Computed values

At the GGA-PBEsol level, a 2D form of HfS2 (biaxially strained in plane by +1.5%) (remark: without LO-TO splitting) shows a highest optical phonon frequency at Γ of 321 1/cm.
At the GGA-PBEsol level, B1 BaSe (+3.6% uniaxial deformation along [111]) (remark: without LO-TO splitting) shows a highest optical phonon frequency at Γ of 105 1/cm. In the lab, unstrained BaSe (Fm-3m) shows a highest zone-centre phonon of 100 cm⁻¹ (infrared reflection TO mode).